1. hexagonal perovskite Ba<sub>5</sub>Ta<sub>4</sub>O<sub>15</sub>, under uniaxial strain of +1.6% in the [1-100] direction, other dimensions fixed: HSE06 hybrid DFT (remark: without LO-TO splitting) maximum zone-center phonon frequency (no LO-TO splitting) 869 cm⁻¹
2. V<sub>2</sub>MoTe<sub>6</sub> [C2/m], under uniaxial strain of -2.25% in the [010] direction, other dimensions fixed: DFT-LDA near-Fermi-level density of states (DOS, window half-width ≈ 0.2 eV) 0.500 states/eV per atom, strain energy E<sub>s</sub> 5.171 meV atom⁻¹, uniaxial stress σ (positive in tension) -2.870 GPa
3. Ta<sub>2</sub>V<sub>2</sub>AlSn [C2/m]: optB86b-vdW near-Fermi-level density of states (DOS, window half-width ≈ 0.4 eV) 0.836 states/eV per atom
4. In4NSbPAs [Cm]: DFT (PBEsol) lowest q = 0 optical phonon frequency ν<sub>opt</sub> (minus sign if imaginary) 36.92 cm⁻¹
5. Ag2CuSbSe4 [I-4]: PET-MAD-S 1.6 (machine-learned potential) polycrystalline shear modulus in the Voigt-Reuss-Hill approximation 12.09 GPa, Hill Young's modulus E<sub>H</sub> 33.64 GPa, stiffness matrix element C11 62.85 GPa, stiffness matrix element C12 48.65 GPa, stiffness matrix element C13 45.95 GPa, stiffness matrix element C33 57.85 GPa
6. Ba<sub>2</sub>RuRhPb<sub>2</sub> [P-4m2]: PET-MAD-S 1.6 (machine-learned potential) bulk elastic modulus 36 GPa
7. PbZnS<sub>2</sub> [Pmn2<sub>1</sub>], pressurized to 1 GPa: DFT (PBEsol) lowest q = 0 optical phonon frequency ν<sub>opt</sub> (minus sign if imaginary) 17.85 cm⁻¹
8. HfNiAg [I4mm]: AM05 near-Fermi-level density of states (DOS, window half-width ≈ 0.2 eV) 0.371 states/eV per atom, ⟨v<sub>F</sub>⟩ 5.020 10⁵ m/s
9. Rb2SeCl4Br2 [I4/mmm]: r2SCAN+D4 (remark: doubtful: it includes the strain energy of another functional's geometry) ΔH<sub>f</sub> -1.3 eV atom⁻¹
10. Bi<sub>2</sub>S<sub>2</sub>ICl [Pm]: RPA@r2SCAN mixing energy relative to BiSCl and BiSI in the P3m1 structure 2.572 meV atom⁻¹
11. BaIn<sub>2</sub>P<sub>2</sub> [R-3m]: DFT-LDA ΔH<sub>f</sub> -0.6 eV atom⁻¹
12. Ni<sub>6</sub>Ga<sub>4</sub>MgAl [I4/mmm]: r2SCAN meta-GGA (remark: without LO-TO splitting) maximum zone-center phonon frequency (no LO-TO splitting) 348 cm⁻¹
13. Ga5PSb4 [R3m], on the lattice of In5PSb4: HSE06 hybrid DFT near-Fermi-level density of states (DOS, window half-width ≈ 0.2 eV) 0.044 states/eV per atom
14. Bi<sub>3</sub>SbS<sub>3</sub>Te<sub>3</sub> [Pm], ε_[010] = -0.8%, uniaxial: DFT-LDA calculated minimum direct band gap 0.486 eV
15. Sr<sub>2</sub>MgAlIn<sub>2</sub> [Cm], ε_[010] = +0.75%, uniaxial: r2SCAN meta-GGA calculated band-gap energy 0.0 eV
16. Sn7GeAs8Se8 [P2]: rVV10 (remark: doubtful) electron effective mass m* 0.34 m_0
17. KAuO2 [Cmcm], -0.75% biaxial strain in the (001) plane: HSE06+BSE binding energy E<sub>b</sub> of the lowest-energy direct exciton 2.267 eV
18. V3In [Pm-3n]: PET-OMAD-S (machine-learned potential) ΔH<sub>f</sub> 0.1 eV atom⁻¹
19. NiCo2Si2 [P3m1]: HSE06 hybrid DFT calculated band-gap energy 0.0 eV
20. Hf<sub>2</sub>SnSb<sub>3</sub> [P-4m2], +0.75% equibiaxial strain in (100): r2SCAN meta-GGA near-Fermi-level density of states (DOS, window half-width ≈ 0.2 eV) 0.340 states/eV per atom, strain energy E<sub>s</sub> 1.429 meV atom⁻¹, mean biaxial stress (tension positive) 1.264 GPa
21. CsRb<sub>3</sub>S<sub>2</sub> [P-4m2]: rMS-RPBEl electron effective mass m* 0.39 m_0
22. Pb3SnS4 [R-3m], on the lattice of Pb3SnSe4: PET-OMAD-S (machine-learned potential) (remark: without LO-TO splitting) maximum zone-center phonon frequency (no LO-TO splitting) 202 cm⁻¹
23. ZrGaTl<sub>2</sub> [I4/mmm]: DFT-LDA ΔH<sub>f</sub> -0.2 eV atom⁻¹
24. Mg2Sc6NO [Fm-3m]: SevenNet-0 (machine-learned potential) lowest q = 0 optical phonon frequency ν<sub>opt</sub> (minus sign if imaginary) 103.7 cm⁻¹
25. Ba<sub>2</sub>RhNbO<sub>6</sub> [Fm-3m]: AM05 volume per atom 13 Å³ per atom
26. Ti<sub>3</sub>Co<sub>2</sub>Cu [P4/mmm]: DFT (PBEsol) bulk elastic modulus 171 GPa
27. Fe<sub>2</sub>CoPtNi<sub>2</sub> [P4mm]: DFT (PBEsol) net magnetization 1.4 Bohr magnetons per atom
28. Pb<sub>2</sub>ZnSnTe<sub>4</sub> [P4mm]: DFT (PBEsol) volume per atom 30 Å³ per atom
29. Sr<sub>2</sub>ZnAsSb [P2<sub>1</sub>/m]: GW (G0W0 from r2SCAN) calculated band-gap energy 1.1 eV
30. ramsdellite titanium dioxide, pressurized to 5 GPa: r2SCAN+rVV10 volume per atom 11 Å³ per atom; vs experiment: TiO2 (Pnma) at ambient pressure: volume = 11.43 Å³/atom (diffraction)
31. ZrHfN<sub>2</sub> [Pmmn]: PET-MAD-S 1.6 (machine-learned potential) (remark: without LO-TO splitting) maximum zone-center phonon frequency (no LO-TO splitting) 510 cm⁻¹
32. LiSrSb [P4/nmm]: r2SCAN meta-GGA hole effective mass (harmonic mean over directions) 0.304 m_0